Crystal & Space group & System & Theory & Remark & Calculated band gap [eV] & observed \\
\hline
cesium hexafluoroplatinate(IV) & P-3m1, #164 & shear strain of +0.75% between the [1-100] and [11-20] directions & B3LYP & - & 5.04 & - \\
WPbO4 & P213, #198 & - & HSE06 hybrid DFT & - & 5.70 & WPbO4 (I41/a): optical gap 3.8 eV (Urbach fit of room-temperature absorption edge) \\
MgCo2BiO6 & R3, #146 & under an applied pressure of 4 GPa & DFT (PBEsol) & - & 0.00 & - \\
Ti3Pt3Ge2Si & Imm2, #44 & +1.6% (001) biaxial strain & SCAN & - & 1.05 & - \\
Al5Ga3P4As4 & Cm & - & HSE06 hybrid DFT & - & 1.09 & - \\
TaMo2 & Fd-3m, #227 & at the lattice parameters of TaV2 & PBEsol+DMFT & - & 0.00 & - \\
CaPdCl6 & R-3m, #166 & - & HSE06+D3 & - & 2.27 & - \\
HfTaSnTe6 & P3m1, #156 & +3% strain along [11-20], no Poisson relaxation & HSE06+D3(BJ) & - & 0.00 & - \\
CuAu-ordered copper indium sulfide & - & +1% strain along [110], no Poisson relaxation & rMS-RPBEl & doubtful: the gap is so narrow that the bands may be crossed or inverted & 0.11 & unstrained CuInS2 (tetragonal, I-42d): band gap 1.5 eV (direct) \\
Hf2TaW6 & C2/m & on the lattice of Ti2TaW6 & r²SCAN-L & - & 0.00 & - \\
Fe7Sn & I4/mmm, #139 & - & AM05 & - & 0.00 & - \\
Hf4WCN4 & I4mm, #107 & - & DFT (PBEsol) & - & 0.00 & - \\
Mn2FePtPd2 & P4mm & +3% uniaxial strain along [110], other dimensions held & r2SCAN meta-GGA & not the ground state & 0.00 & - \\
AgMnI4 & C2 & - & HSE06 hybrid DFT & not the ground state & 0.00 & - \\
Sr2CdGeN & P21/m, #11 & at the lattice parameters of Sr2ZnGeN & rev-vdW-DF2 & - & 0.00 & - \\
selenium & C2221, #20 & +1% [100] uniaxial strain & HSE06+D3(BJ) & - & 1.65 & unstrained Se (P3121): band gap 1.8 eV (298 K) \\
InSeO3F & P-1, #2 & - & HSE06 hybrid DFT & - & 4.66 & - \\
WRh & Amm2 & - & r2SCAN meta-GGA & - & 0.00 & WRh (phase not stated): band gap 0 eV (a metal, no gap) \\
WPt5 & P4/mmm, #123 & - & r2SCAN meta-GGA & - & 0.00 & - \\
CH7P7O4 & Pc, #7 & under an applied pressure of 3 GPa & rVV10 & - & 1.09 & - \\
ScCr2AlO6 & R3, #146 & - & PBEsol+SOC & - & 1.49 & - \\
Sr2Y2O5 & P4/mmm & on the lattice of Sr2Sc2O5 & HSE06 hybrid DFT & - & 4.04 & - \\
ZrSnPt3Se10 & P3m1, #156 & -0.8% (0001) biaxial strain & HSE06+D3(BJ) & - & 0.00 & - \\
Mo3RuIrPt & Amm2, #38 & - & r2SCAN meta-GGA & - & 0.00 & - \\
Ti3AlN & Pm-3m & +3% biaxial strain in the (111) plane, other dimensions held & WC & - & 0.00 & - \\
HfSnSSe3 & Cm & - & optB88-vdW & - & 0.00 & - \\
ordered Zr0.8Ti0.2Mg & P4/mmm, #123 & +2% (001) biaxial strain & HSE12 & - & 0.00 & - \\
AgZn2GaO4 & Fmm2, #42 & - & DFT (PBEsol) & doubtful: it relaxed to a cell whose proportions differ from the given one's by over 8% & 0.00 & - \\
Ti3VRu2Si4 & Amm2, #38 & +3% [010] uniaxial strain & PBEsol+DMFT & - & 0.00 & - \\
CdNi2Br6 & P-31m & - & SCAN & - & 2.12 & - \\
TiW3S7Se & P3m1, #156 & - & rev-vdW-DF2 & - & 0.00 & - \\
Pb2MgSSe2 & I4mm & - & DFT (PBEsol) & - & 0.81 & - \\